First-principles data

Q: What does SevenNet-0 (machine-learned potential) give for Mg3HgO4 in P-43m?
A: The heat of formation is -2.0 eV/atom.

Task: estimate the DFT (r2SCAN) result for orthorhombic AsCa$_2$Sb$_2$ in Immm.
Answer: D(E) averaged from about 0.2 eV below to about 0.2 eV above E$_F$ 0.248 states/eV per atom

Q: What does DFT (PBEsol) give for monoclinic BaNbO$_6$Ta in Cm (uniaxial [001] strain of +1.5%)?
A: The volume per atom is 16 Å³ per atom.

Task: estimate the DFT (r2SCAN) result for tetragonal AlNbO$_6$Pb$_2$ in P4/mmm.
Answer: directional harmonic mean hole mass ⟨1/m$_h$*⟩⁻¹ 0.483 m_e

Task: estimate the hybrid DFT (HSE06) result for LiYSSe in R3m.
Answer: calculated bandgap energy 2.5 eV

Q: What does MACE-MPA-0 (machine-learned potential) give for cubic Fe$_5$Zr in F-43m?
A: The Hill-averaged Poisson ratio is 0.318, the longitudinal sound velocity v$_l$ (polycrystalline) is 5.769 km/s, the shear sound speed (polycrystalline) is 2.980 km/s and the Debye temperature from elastic constants is 416.9 K.

Task: estimate the hybrid DFT (HSE06) result for tetragonal BaCaCu in P4/nmm.
Answer: B$_0$ 19 GPa

Task: estimate the DFT (r2SCAN) result for PbZn4SSe4 in R3m (on the lattice of CdZn4SSe4).
Answer: calculated direct band gap 1.500 eV

Q: What does r2SCAN+D3(BJ)-ATM give for γ-Ge3N4 in Fd-3m?
A: The calculated direct band gap is 2.736 eV.

Q: What does mBJ give for monoclinic Be$_3$MgO$_4$ in Cm (remark: doubtful)?
A: The directional harmonic mean hole mass ⟨1/m$_h$*⟩⁻¹ is 2.086 m_e.

Task: estimate the DFT (r2SCAN) result for half-Heusler GaPtTa (uniaxial [110] strain of +1%).
Answer: volume per atom 18 Å³ per atom

Task: estimate the HISS result for rhombohedral Be$_4$HgS$_2$Te$_3$ in R3m.
Answer: calculated bandgap energy 0.8 eV

Task: estimate the PET-OMAD-S+D3(BJ) (machine-learned potential) result for Bi3S3O2 in I4/mmm (+3% uniaxial strain along [100]).
Answer: volume per atom 20 Å³ per atom
Experiment gives unstrained Bi3S3O2 (I4/mmm) a volume of 20.31 Å³/atom (diffraction).

Task: estimate the PET-OMat-S+D3(BJ) (machine-learned potential) result for Tl2Ga2Se3Te in R3m (+2.4% biaxial strain in the (0001) plane).
Answer: strain-induced change in total energy 7.280 meV/atom and average in-plane stress (tensile positive) 1.625 GPa

Task: estimate the DFT (r2SCAN) result for NiAs-type SeTi ((11-20) biaxial strain, ε = +1%).
Answer: lowest ω$_{opt}$(Γ) (< 0 if imaginary) 165.9 1/cm

Q: What does DFT (PBEsol) give for orthorhombic ordered Zn$_{0.25}$Hg$_{0.75}$S in Amm2?
A: The volume per atom is 24 Å³ per atom.